Formula  Space group  Case  Method  Remark  Result  measured
Al3Ta(103)  I4/mmm  outer planes as cut: Al/Al/Al/Ta at depths of 0.0/0.6/1.1/1.7 Å, axes: 3.8 × 3.8 × 8.6 Å  r2SCAN+rVV10//rev-vdW-DF2  not checked against measurements  work function 3.97 eV  Al3Ta (phase not stated): work function 3 eV (1500 K, approximate)
ScSi(110)  Cmcm  outer planes as cut: Sc/Si/Si/Sc at depths of 0.0/1.0/1.6/2.7 Å, axes: 4.0 × 9.9 × 3.7 Å  optB88-vdW//rev-vdW-DF2  not checked against measurements  work function 2.89 eV  -
NiAl(211)  Pm-3m  -  rev-vdW-DF2  not checked against measurements  work function 4.61 eV  NiAl (CsCl structure (B2), Pm-3m): work function 4.81 eV ((110) face, photoemission low-energy cutoff)
RuAl  Pm-3m  (2 -1 1) surface plane, unreconstructed, vicinal to Al-ended (100), lowest-energy edge termination in PBEsol at midway chemical potentials, whose least coordinated atom is Al with 6 neighbours, stoichiometric  LDA on rescaled PBEsol geometries  not checked against measurements  work function 4.42 eV  -
CuAl(310)  C2/m  outer planes as cut: Cu/Cu/Al/Al at depths of 0.0/0.3/0.6/0.7 Å, axes: 12.1 × 4.1 × 6.9 Å  optB88-vdW//rev-vdW-DF2  not checked against measurements  work function 4.60 eV  -
WSi2(310)  -  C11b structure, unreconstructed, vicinal to (110)  r2SCAN+rVV10 on rescaled PBEsol geometries  not checked against measurements  work function 4.77 eV  -
Pb(100)  Fm-3m  unreconstructed surface  RPBE on rescaled PBEsol geometries  not checked against measurements  work function 3.61 eV  work function 4.01 eV ((100) face)
CoSi(301)  P213  outer planes as cut: Co/Si/Si/Si2 at depths of 0.0/0.3/0.4/0.6 Å  rev-vdW-DF2  not checked against measurements  work function 4.78 eV  CoSi (P213): work function 4.87 eV (polycrystal)
HfSi  Pnma  (210) surface, outer planes as cut: Si2/Si2/Hf2/Hf2 at depths of 0.0/1.7/1.9/2.4 Å, axes: 6.9 × 3.8 × 5.2 Å  rev-vdW-DF2  not checked against measurements  work function 5.07 eV  -
Ru(0001) with one in four surface atoms substituted by Mn  -  -  PBEsol  the added element's arrangement is assumed  work function 5.01 eV  -
PtSi(101)  Pnma  outer planes as cut: Si/Si/Si/Pt at depths of 0.0/0.8/1.5/1.6 Å, axes: 5.7 × 3.6 × 6.0 Å  RPBE//rev-vdW-DF2  not checked against measurements  work function 4.36 eV  PtSi (Pnma): work function 5.4 eV (300 K)
Pt2Si  I4/mmm  (213) surface, outer planes as cut: Pt/Si/Pt/Pt at depths of 0.0/0.3/0.7/1.3 Å, axes: 4.0 × 4.0 × 6.0 Å  optB88-vdW//rev-vdW-DF2  not checked against measurements  work function 5.36 eV  Pt2Si (I4/mmm): work function 5.6 eV
TiN(153)  Fm-3m  unreconstructed, vicinal to N-ended (111), second lowest-energy edge termination in PBEsol at midway chemical potentials, whose least coordinated atom is N with 2 neighbours, stoichiometric  r2SCAN+rVV10 on rescaled PBEsol geometries  not checked against measurements  work function 5.99 eV  TiN (Fm-3m): work function 3.74 eV
Al  Fm-3m  (111) cleavage through a layer of substitutional Ag on Al sites, 3.63 Ag atoms/nm² (1 per 4 primitive surface cells), charge-neutral supercell, cleaved between atomic layers 2.30 Å apart, Ag on the relaxed cleavage surface  r2SCAN  -  work function (of the face with Ag) 4.11 eV  -
bare CoSi2(111), ending in a Si-Co-Si trilayer  -  -  r2SCAN+rVV10  -  work function 5.36 eV  -
IrSi(011)  Pnma  outer planes as cut: Si2/Si2/Ir2/Ir2 at depths of 0.0/1.1/1.9/2.1 Å, axes: 5.6 × 3.3 × 6.3 Å  rev-vdW-DF2  not checked against measurements  work function 4.74 eV  IrSi (Pnma): work function 5.08 eV (photoemission in UHV)
Ta(320)  Im-3m  unreconstructed (110) vicinal  RPBE on rescaled PBEsol geometries  not checked against measurements  work function 4.19 eV  Ta (Im-3m): work function 4.12 eV (thermionic cathode material)
Ni2Si(110)  Pnma  outer planes as cut: Ni/Si/Si/Ni at depths of 0.0/0.1/0.4/0.5 Å, axes: 5.0 × 3.7 × 7.0 Å  r2SCAN+rVV10//rev-vdW-DF2  not checked against measurements  work function 4.88 eV  Ni2Si (Pnma): work function 4.79 eV (polycrystal)
VAl3(213)  I4/mmm  outer planes as cut: Al/Al/Al/V at depths of 0.0/0.4/0.7/1.1 Å, axes: 3.8 × 3.8 × 8.3 Å  RPBE//rev-vdW-DF2  not checked against measurements  work function 4.34 eV  -
Ir(310)  Fm-3m  15.8 Å thick slab, stepped cut, 7.19 × 7.19 Å surface cell, γ = 115°  r2SCAN  -  work function 5.28 eV  Ir (fcc, Fm-3m): work function 5.27 eV
MoSi2  -  (2 2 -1) surface plane, C11b structure, unreconstructed, vicinal to (110), third lowest-energy edge termination in PBEsol at midway chemical potentials, whose least coordinated atom is Mo with 5 neighbours, with 1 fewer Si atom per period than the crystal and its terraces would have  LDA on rescaled PBEsol geometries  not checked against measurements  work function 4.16 eV  -
2-ML-thick Rh film grown pseudomorphically on Cu(111)  -  -  RPBE  the added element's arrangement is assumed  work function 5.06 eV  -
Pd2Si(10-11)  P-62m  outer planes as cut: Pd/Pd/Si/PdSi at depths of 0.0/0.5/0.7/1.2 Å  r2SCAN+rVV10//rev-vdW-DF2  not checked against measurements  work function 4.67 eV  Pd2Si (P-62m): work function 5.1 eV (approximate mid-value of reported values)
Al3Ti  I4/mmm  (110) surface, outer planes as cut: AlTi/Al2/AlTi/Al2 at depths of 0.0/1.4/2.7/4.1 Å, axes: 3.8 × 3.8 × 8.6 Å  r2SCAN+rVV10//rev-vdW-DF2  not checked against measurements  work function 4.27 eV  -